## tetragonal Pd5ZnP in No. 123, substitutional sulfur on the phosphorus site, 1/4 substitution
vdW-DF2 results
remark: doubtful: it includes the strain energy of another functional's geometry
substitution energy: 0.68 eV

## monoclinic Ba2Zn2Al in No. 12, substitutional silver on the zinc site (9-fold site), 1/12 substitution
PBEsol results
density of states within about 0.4 eV of the Fermi level: 0.776 states/eV per atom

## cubic Rb2PdH6 in No. 225, substitutional cesium on the rubidium site, 1/8 substitution
DSH results
theoretical widest gap near the Fermi level: 6.141 eV
theoretical gap between filled and empty levels: 6.141 eV

## tetragonal lead diselenide (PbSe2) in No. 140
WC results
theoretical band gap: 0.00 eV

## CaO4Cl2, neutral O vacancy in a sheet, 28-atom cell
HSE06 results
theoretical widest gap near the Fermi level: 4.600 eV
theoretical gap between filled and empty levels: 4.600 eV

## orthorhombic mercuric sulfide (HgS) in No. 31
PBEsol results
volume: 23.7 Å³ per atom
expt.: HgS (F-43m): volume 25.05 Å³/atom (diffraction)

## monoclinic AgCu7 in No. 10, substitutional gold on the copper site (site 5 of 5), 1/28 substitution
BEEF-vdW results
density of states within about 0.4 eV of the Fermi level: 0.282 states/eV per atom

## Y4Co4Ga in C2/m, neutral Y vacancy (14-fold site), 27-atom cell
r2SCAN results
density of states within about 0.4 eV of the Fermi level: 0.722 states/eV per atom
spin polarisation near the Fermi level: -10.62 %
net spin moment of the cell: 9.581 μB
largest spin moment on one atom: 1.324 μB